DFT results

Calculations on rutile tin dioxide in P4₂/mnm with DFT-r2SCAN yield a mean atomic volume of 12.1 Å^3/atom. In experiments on SnO2 (P42/mnm), the volume is 11.91 Å³/atom (diffraction).
Calculations on fcc palladium with MEAM (force field) yield a shear modulus (VRH average) of 49.76 GPa, a VRH Young's modulus of 137.6 GPa, a second-order elastic constant C11 of 234.7 GPa, a second-order elastic constant C12 of 176.8 GPa and a second-order elastic constant C44 of 71.53 GPa. Measurements on it find a shear modulus of 46.15 GPa (cubic, 298 K), a Young's modulus of 117 GPa (cold worked), a C11 of 222.13 GPa (single crystal, 293 K, ultrasonic), a C12 of 176 GPa (single crystal, 300 K) and a C44 of 71.37 GPa (single crystal, 293 K, ultrasonic).